Al2InGaTeSe3 (Cm) was studied in PET-OMAD-S+D3(BJ) (machine-learned potential), where its bulk elastic modulus equals 35 GPa.
Within WC, La substituting for Zr in HfZrO4 (Cmmm) (1 in 4) is found to have a calculated electronic gap between occupied and empty levels of 0.000 eV.
A neutral O vacancy (next to 3 Ga) in InGaZnO4 (R3m) (28-atom cell, from the pure elements) was studied in PBEsol, where its formation energy equals 4.3 eV.
Ir2PtAl4 (C2/m) was studied in LDA (remark: doubtful: it includes the strain energy of another functional's geometry), where its energy of mixing ΔE_mix (reference states: Ir3Al4 and Pt3Al4, both in space group C2/m) equals -3.801 meV per atom.
RhCo2 (P-6m2) was studied in PBE, where its E_form equals 0.0 eV/atom.
A (001) slab of ordered Mg0.5Zn0.5O (~9 Å thick ({100} of the parent cubic lattice), outermost Zn replaced by Sn) was studied in HSE06@PBE, where its ionization potential equals 5.8 eV.
Within PBE+D3, a neutral vacant As site in wurtzite AlAs (simulation box of 72 atoms) (remark: doubtful) is found to have a total magnetic moment per cell of 0.500 μ_B and a highest spin moment of any atom of 0.122 μ_B.
Within HSE06@PBE, ordered InSe0.75S0.25 (Cm) is found to have a calculated band-gap energy of 1.0 eV.
Within PBEsol, the (110) facet of HfSnO4 (I4_1md) (4.8-Å-thick slab) is found to have an electron affinity χ of 5.5 eV.
Within PBE, a neutral vacant N site (site 1 of 3) in Zr6CN3 (R3) (30-atom supercell, referenced to the pure elements) is found to have a formation energy of 3.5 eV.
Nb substituting for Te in Li2ZrTeO6 (R3) (1 in 4) was studied in r²SCAN, where its total magnetic moment per cell equals 0.999 μ_B and its highest spin moment of any atom equals 0.179 μ_B.
The (110) surface of SiGeO4 (C2221) (15.0 Å film) was studied in PBEsol (remark: doubtful), where its mean nearest-neighbour (NN) spacing equals 1.658 Å.
Within rev-vdW-DF2, a sheet of Pt3Te2Se4 is found to have an E_form of -0.2 eV/atom.
AuCuSn2 (P-3m1) was studied in PET-OMAD-S (machine-learned potential), where its lowest zone-center optical phonon frequency (negative if imaginary) equals 81.47 cm-1.
Within r²SCAN, a freestanding sheet of Al4Te2SeS (remark: doubtful) is found to have an electron affinity χ of 3.7 eV.
A freestanding sheet of PbBr2 (Cmce) (1L) was studied in LDA, where its calculated minimum vertical band gap equals 2.981 eV. Experiment gives bulk PbBr2 (Pnma) an optical gap of 3.97 eV (8 K, polarized reflectance).
ordered Sn0.5Si0.5 (Imm2) was studied in PET-OMat-S (machine-learned potential), where its mean atomic volume equals 28 Å^3/atom.
Within PBE+D3, MgO (R-3m) (-2.4% biaxial strain in the (111) plane) is found to have a calculated maximum gap around the Fermi energy of 4.683 eV and a calculated electronic gap between occupied and empty levels of 4.683 eV. In the lab, unstrained MgO (Fm-3m) shows a band gap of 7.8 eV (direct).
Within r²SCAN, the (11-20) surface of CoCu (P-6m2) (8.7 Å film) is found to have a net magnetic moment μ of 0.9 Bohr magnetons per atom.
ferroelectric LiTaO3 (R3c) was studied in WC, where its calculated band-gap energy equals 3.7 eV. Experimentally, it has a band gap of 4.7 eV.
A freestanding sheet of CdCl2 (P-4m2) (2-layer stack) was studied in PBEsol+D3(BJ), where its cleavage energy equals 0.4 J/m².
SnGe2N4 (R3m) was studied in PBEsol, where its a-axis length equals 6.006 Å and its c-axis length equals 14.88 Å.
A freestanding sheet of 3R-MoS2 (2-layer stack) was studied in HSE06@PBE, where its calculated band-gap energy equals 1.8 eV.
Within r²SCAN, the (110) surface of Cs2SiF6 (Fm-3m) (9.4 Å film) is found to have a mean nearest-neighbour (NN) spacing of 2.005 Å, a film thickness t from the outermost nuclear positions of 8.479 Å and a min. internuclear distance of 1.678 Å.
The (100) facet of CaFe2PAs (I4mm) (5.9-Å-thick slab) was studied in PBE (remark: doubtful), where its density of states N(E) averaged over approximately E_F ± 0.2 eV equals 0.976 states/eV per atom.
Within PET-MAD-S 1.6 (machine-learned potential), BaRhAgAs2 (I-4m2) is found to have a mean atomic volume of 23 Å^3/atom.
HfZrSiGeO8 (I-4m2) was studied in LDA, where its largest normal-mode wavenumber at the simulation cell's Brillouin-zone center equals 999.3 cm-1, its energy of mixing ΔE_mix (reference states: HfZrSi2O8 and HfZrGe2O8, both in space group I-4m2) equals 6.065 meV per atom, its hole effective mass m_h* harmonically averaged over directions equals 2.671 mₑ, its G_H equals 100.0 GPa, its Young's modulus (Voigt–Reuss–Hill average) equals 262.6 GPa and its elastic constant C11 equals 421.6 GPa.
Within r2SCAN+rVV10, a Ni dopant on a Co site in TiNbCo4 (F-43m) (on 1 of 16 sublattice sites) (remark: doubtful) is found to have a total magnetic moment per cell of 19.45 μ_B.
Within PET-OMat-S (machine-learned potential), the (11-20) facet of Zr2CN (R-3m) (6.6-Å-thick slab) is found to have a γ_surf of 2.7 J/m².
Within PBE, a neutral Hf interstitial in HfO2 (P42/nmc) (24-atom cell) is found to have a calculated maximum gap around the Fermi energy of 2.437 eV and a calculated electronic gap between occupied and empty levels of 0.792 eV. When undoped HfO2 (phase not stated) is measured, the band gap is 5.8 eV.
ThRh2Si2 (I4/mmm) was studied in r²SCAN, where its density of states N(E) averaged over approximately E_F ± 0.4 eV equals 0.496 states/eV per atom.
The (001) surface of monoclinic ZrO2 (P21/c) (5.3 Å film) was studied in PBE, where its electron affinity χ equals 3.1 eV. In the lab, ZrO2 (phase not stated) shows an electron affinity of 2.07 eV.